Computed values

Task: estimate the PBEsol+DMFT result for CoRuTa(10-10) surface (P63/mmc, #194) (thickness t = 3.6 Å).
Answer: largest lasting moment of a d shell in the paramagnet 0.431 μB, largest instantaneous moment of a d shell 1.522 μB and mass enhancement of the quasiparticles 1.561

Q: What does r²SCAN give for a (001) thin film of NiCoFe (ca. 11 Å thick, in the ordered crystal's own setting, outermost Fe sites occupied by Al)?
A: The spin polarisation near the Fermi level is -66.85 % and the largest spin moment on one atom is 2.815 μB.

Q: What does MACE-MPA-0 (machine-learned potential) give for Al3N2P (Cmc21, #36)?
A: The volume is 13.3 Å³/atom.

Q: What does r²SCAN give for the neutral K vacancy (VK) in KH8N3 (C2221, #20) (48 atoms/cell)?
A: The net spin moment of the cell is 1 μB and the largest spin moment on one atom is 0.096 μB.

Task: estimate the GGA-PBEsol result for Co2Fe3Mn2 (C2/m, #12).
Answer: lowest optical phonon at the zone centre (negative if imaginary) 113.4 cm⁻¹

Task: estimate the optB88-vdW result for the neutral S vacancy (VS) (site 2 of 3) in MoW3S3Se5 (P3m1, #156) (supercell size: 36 atoms, reference: pure elements) (remark: doubtful: it includes the strain energy of another functional's geometry).
Answer: formation energy 3.68 eV

Task: estimate the HSE06 result for a neutral Te vacancy (site 6 of 7) in W2Mo2STe7 (P3m1) (36-atom cell).
Answer: theoretical widest gap near the Fermi level 0.327 eV, theoretical gap between filled and empty levels 0.327 eV, net spin moment of the cell 2 μB and largest spin moment on one atom 0.703 μB

Task: estimate the HSE06 result for AuIrRhRuMg4 (P2/m, #10) (remark: doubtful: it includes the strain energy of another functional's geometry).
Answer: energy of mixing from Mg4Rh2IrAu and Mg4Ru2IrAu in the R-3m structure 0.717 meV/atom

Task: estimate the GGA-PBEsol result for RhCa3Sr (P-1, #2).
Answer: bulk modulus 22 GPa

Task: estimate the PET-OMat-S (machine-learned potential) result for a Cd-for-Cu substitution (CdCu) (site 5 of 5) in Cu7Ag (P2/m, #10) (substituted fraction x = 1/28).
Answer: substitution energy 0.24 eV

Q: What does r²SCAN+D3(BJ)-ATM give for a Te-for-Se substitution (TeSe) (site 2 of 3) in SrPSe3 (P21/c, #14) (substituted fraction x = 1/24)?
A: The substitution energy is 0.67 eV.

Q: What does LDA give for AlIn2Sb3 (Cmc21, #36)?
A: The density of states within about 0.4 eV of the Fermi level is 0.354 states/eV per atom.

Q: What does N12-SX give for Zn2SnCs2Te4(010) surface (C2/m, #12) (thickness t = 9.0 Å)?
A: The ionization energy is 4.07 eV.

Task: estimate the HSE06 result for a neutral V-on-Mo antisite in a sheet of MoVS4 (36-atom cell).
Answer: work function 6.21 eV

Q: What does GGA-PBEsol give for the neutral Al vacancy (VAl) in Al3Ag4 (R3, #146) (supercell size: 28 atoms, chemical potential limit: Ag-rich)?
A: The formation energy is 0.30 eV.

Q: What does r²SCAN give for a neutral O interstitial in VMoIr6 (P-6m2) (24-atom cell)?
A: The largest shift of a host atom is 0.357 Å.

Q: What does LDA give for In3NAsSb(010) surface (Cm, #8) (thickness t = 8.2 Å)?
A: The ionization energy is 4.97 eV.

Q: What does GGA-PBEsol give for Nb2FeO6(001) surface (C2/m, #12) (thickness t = 17.9 Å)?
A: The largest spin moment on one atom is 3.327 μB.

Q: What does GGA-PBEsol give for Cs3KNa4Se2Te2 (I4mm)?
A: The formation energy is -1.04 eV/atom.

Task: estimate the r²SCAN result for post-perovskite IrCaO3.
Answer: lattice constant a 3.175 Å, lattice constant b 9.759 Å and lattice constant c 7.268 Å
Measurements on it find a = 3.136, b = 9.882, c = 7.299 Å (205 K, diffraction, on the paper's own axes).

Q: What does SevenNet-l3i5 (machine-learned potential) give for NiPd4 (I4/m, #87)?
A: The shear modulus (Hill average) is 50.23 GPa, the Young's modulus (Hill average) is 137.8 GPa, the elastic constant C11 is 228.4 GPa, the elastic constant C12 is 142.5 GPa, the elastic constant C13 is 167.6 GPa and the elastic constant C33 is 203.7 GPa.

Q: What does r²SCAN give for the neutral Ge vacancy (VGe) (next to 2 Ge and 2 Sn) in SnGe3 (Pmm2, #25) (supercell size: 32 atoms, chemical potential limit: Sn-rich)?
A: The formation energy is 1.74 eV.

Task: estimate the GGA-PBEsol result for Cd substituting for Al (12-fold site) in CoAg2Al2 (I4mm) (1 in 10).
Answer: substitution energy 0.15 eV

Q: What does GGA-PBEsol give for Ta3B2(101) surface (P4/mbm, #127) (thickness t = 8.7 Å)?
A: The density of states within about 0.2 eV of the Fermi level is 0.496 states/eV per atom.